First-principles data

Calculations on the Ga2CO(11-20) surface (R3m) (8.2 Å thick film) with GGA-PBEsol yield a surface energy of 1.28 J/m². Calculations on the Si2CGe(11-20) surface (R3m) (5.1 Å thick film) with r2SCAN meta-GGA yield a density of states within about 0.2 eV of the Fermi level of 0.301 states/eV per atom. Calculations on a neutral Ga vacancy in In2GaAs2Sb (Cm) (30-atom cell) with HSE06 hybrid DFT yield a net spin moment of the cell of 1 μB and a largest spin moment on one atom of 0.162 μB. With HSE06 hybrid DFT, we obtain for a sheet of ε-InSe (P-6m2) (3 layers) an electron affinity of 4.39 eV. When InSe (layered, R3m) is measured, the electron affinity is 4.45 eV (few layers). Calculations on the W_Mo[0] defect in MoW2 (P-3m1) (supercell size: 27 atoms, chemical potential limit: Mo-rich) with r²SCAN+SOC (remark: doubtful: it includes the strain energy of another functional's geometry) yield a defect formation energy of -0.02 eV. Calculations on the Ni2LaGe2(100) surface (I4/mmm) (6.2 Å thick film) with PW91 yield a work function of 3.55 eV. With optB88-vdW, we obtain for a sheet of α-SnO (P4/nmm) (1 layer) an energy of formation of -1.35 eV per atom. Calculations on the In_i[0] defect in wurtzite indium(III) arsenide ((0001) biaxial strain ε = -3%, 36-atom cell, In-rich limit) with PET-MAD-S 1.6 (machine-learned potential) yield a defect formation energy of 1.72 eV. With GGA-PBEsol, we obtain for PbSnCaSrO6 (I-4) an energy of formation of -2.04 eV per atom. With PBE+D3(BJ), we obtain for the (110) surface of SnGe (F-43m) (6.5 Å film, hydrogen-capped) a calculated smallest direct gap of 1.154 eV. Calculations on Si3Ge2C3 (Cmm2) with SCAN yield an energy of formation of 0.36 eV per atom. Calculations on a sheet of PtS2 (P-3m1) (1 layer) with HSE06 hybrid DFT yield an electron affinity of 4.36 eV. With GGA-PBEsol, we obtain for the ordered Sn0.5Ge0.25Si0.25(11-20) surface (R3m) (H-passivated thin film, t = 6.4 Å) an electron affinity of 3.70 eV. With GGA-PBEsol, we obtain for AuCu3-type Pd3La an energy of formation of -0.78 eV per atom. Calculations on the TiWHf2C4(010) surface (C2/m) (7.9 Å thick film) with GGA-PBE yield a work function of 3.61 eV. With PBE+D3, we obtain for BiSnCuAu (P3m1) a density of states within about 0.4 eV of the Fermi level of 0.377 states/eV per atom.